Simulation summary

Within vdW-DF2, the (010) surface of ZrPt6Zn5 (Cmmm) (18.0 Å film) (remark: doubtful: it includes the strain energy of another functional's geometry) is found to have a γ_surf of 0.84 J/m2.
Within r²SCAN, a neutral La vacancy in ordered LaZn2Ga0.5Al1.5 (No. 115) (30-atom supercell, elemental reference states) is found to have a formation energy of 4.54 eV.
Within r²SCAN, a Pd-on-Si substitution in β-Si3N4 (1 of 18 replaced) is found to have a theoretical largest Eg near the Fermi energy of 3.110 eV and a theoretical E_LUMO − E_HOMO of 0.527 eV. In the lab, undoped Si3N4 (amorphous) shows a band gap of 5.0 eV (298 K).
A Ta-on-Hf substitution (site 2 of 2) in Hf2ZrVN4 (No. 160) (1 of 8 replaced) was studied in PBEsol (remark: doubtful: the cells may differ in a second way, such as a distortion that only some of them made, so their differences needn't come from the stated change), where its DOS near EF (about ±0.4 eV) equals 0.373 states/eV per atom.
Within HSE06, the (001) surface plane of Ag8Zn2Ga (No. 12) (slab thickness = 12.2 Å) is found to have an electron work function of 4.03 eV.
Within PBEsol, Hg2Mg2BeSe3Te2 (No. 8) is found to have a lowest photon energy hν with α ≥ 10 μm⁻¹ of 2.034 eV, a spectral reflectance at 589 nm of 30.95 %, a refractive index at 589 nm of 3.417, a k at 589 nm of 0.533, a refractive index at 193 nm of 1.794 and a k at 193 nm of 2.165.
Within HSE06, the (10-10) surface plane of GdAgSi (No. 189) (slab thickness = 12.1 Å) is found to have a DOS near EF (about ±0.2 eV) of 0.156 states/eV per atom, a spin polarisation near the Fermi level of 59.59 % and a largest atomic spin magnetic moment of 7.106 Bohr magnetons.
A Cl-on-O substitution (site 3 of 3) in La2CrO6 (No. 15) (1 of 24 replaced) was studied in HSE06, where its theoretical largest Eg near the Fermi energy equals 2.266 eV, its theoretical E_LUMO − E_HOMO equals 2.266 eV, its total spin moment per cell equals 1 Bohr magnetons and its largest atomic spin magnetic moment equals 0.832 Bohr magnetons. Experiment gives undoped La2CrO6 (C2/c) a band gap of 2.39 eV (powder, diffuse reflectance absorption edge).
Ti3NiAgAl (I4/mmm) was studied in r²SCAN, where its formation energy per atom equals -0.17 eV per atom.
Mg2PbS3 (No. 164) was studied in HSE06, where its volume per atom equals 20.4 Å³/atom.
Within r²SCAN, CaLa3Pt2Si2 (Pm) is found to have a volume per atom of 25.5 Å³/atom.
A Ge-on-Si substitution (next to 6 Hf, 2 Pd and 1 Si) in Hf3Pd4Si4 (No. 71) (12.5% Ge-doped) was studied in r²SCAN, where its a-axis length equals 3.969 Å, its b equals 6.764 Å, its cell parameter along the c axis equals 13.08 Å, its mean distance between the dopant and its 9 nearest neighbours equals 2.753 Å and its volume change per atom equals 0.657 %.
B5N4P (Imm2) was studied in LAK (remark: doubtful: it includes the strain energy of another functional's geometry), where its formation energy per atom equals -0.75 eV per atom.
A sheet of BiSbTe3 was studied in HSE06@PBE, where its IP equals 5.35 eV.
A Zn-on-Al substitution (site 2 of 2) in Al2B4N5As (No. 146) (1 of 8 replaced) was studied in DD-PBE0, where its theoretical largest Eg near the Fermi energy equals 3.327 eV, its theoretical E_LUMO − E_HOMO equals 1.157 eV, its total spin moment per cell equals 1 Bohr magnetons and its largest atomic spin magnetic moment equals 0.155 Bohr magnetons.
Within HSE06, the (100) surface plane of SrAg2Al2 (No. 139) (slab thickness = 6.5 Å) (remark: doubtful: it includes the strain energy of another functional's geometry) is found to have a γ_surf of 0.84 J/m2.
Within SevenNet-0 (machine-learned potential), the (010) surface plane of NaC (No. 71) (slab thickness = 13.5 Å) is found to have a γ_surf of 0.51 J/m2.
Within PBEsol, a W-on-Zr substitution (site 1 of 2) in ordered Zr0.6Ti0.4N (No. 12) (1 of 15 replaced) is found to have a DOS near EF (about ±0.4 eV) of 0.379 states/eV per atom.
Within MACE-MPA-0 (machine-learned potential), a neutral Ge-on-Ir antisite (site 1 of 3) in La2Ir4ZnGe3 (P-4m2) (30-atom cell, from the pure elements) is found to have a formation energy of 1.32 eV.
Within PET-OMat-S (machine-learned potential), the (100) surface plane of ErPd2Si2 (No. 139) (slab thickness = 4.1 Å) is found to have a γ_surf of 1.40 J/m2.
Within optB88-vdW, a neutral B interstitial in Y2NiSi3 (P6/mmm) (24-atom cell) is found to have a DOS near EF (about ±0.4 eV) of 0.364 states/eV per atom.
Within SevenNet-l3i5 (machine-learned potential), CrBO4 (No. 82) (remark: without LO-TO splitting) is found to have an ω_max(Γ) of 958 1/cm.
Within PBEsol, ordered Hg0.25Cd0.75S (No. 38) is found to have a ρ of 5.534 g/cm^3, a mean NN distance of 2.529 Å, an a-axis length of 4.138 Å, a b of 8.268 Å, a cell parameter along the c axis of 11.69 Å and an average bond length from Cd to its 4 closest atoms of 2.527 Å.
Within sX-LDA, ordered Ga0.75Al0.25BN2 (No. 6) is found to have a theoretical largest Eg near the Fermi energy of 1.528 eV and a theoretical E_LUMO − E_HOMO of 1.528 eV.
A (11-20) thin film of Sc2InS (roughly 9 angstroms thick, using the ordered phase's crystallographic axes, outermost sulfur atoms replaced by selenium) was studied in HSE06, where its electron work function equals 2.99 eV.
Pb substituting for Cu in K2CuNbS4 (Fddd) (1 in 4) was studied in r2SCAN+rVV10, where its total spin moment per cell equals 1 Bohr magnetons and its largest atomic spin magnetic moment equals 0.195 Bohr magnetons.
Within PET-OMat-S (machine-learned potential), Cu substituting for Ge in Sc3CoGa3Ge2 (P31m) (1 in 6) is found to have an energy of substitution of 0.68 eV.
HfSSe (No. 2) was studied in r2SCAN+D3(BJ), where its a-axis length equals 6.378 Å, its b equals 7.093 Å and its cell parameter along the c axis equals 7.093 Å.
D019 Mn3Sn was studied in LDA, where its DOS near EF (about ±0.4 eV) equals 1.181 states/eV per atom, its spin polarisation near the Fermi level equals -31.29 % and its largest atomic spin magnetic moment equals 3.032 Bohr magnetons. As measured, Mn3Sn (P63/mmc) has an ordered moment of 3 μB (hexagonal, AB-stacked breathing kagome, for Mn, neutron diffraction).
Within optB88-vdW, the (11-20) surface plane of Ti2Nb2C3N (No. 166) (slab thickness = 7.7 Å) is found to have an electron work function of 3.98 eV.
The (101) surface plane of Ba3Sr4 (No. 139) (slab thickness = 9.5 Å) was studied in vdW-DF3-opt1, where its DOS near EF (about ±0.2 eV) equals 1.615 states/eV per atom.
Within SevenNet-0 (machine-learned potential), LiMnCl3 (No. 148) is found to have a volume per atom of 21.1 Å³/atom.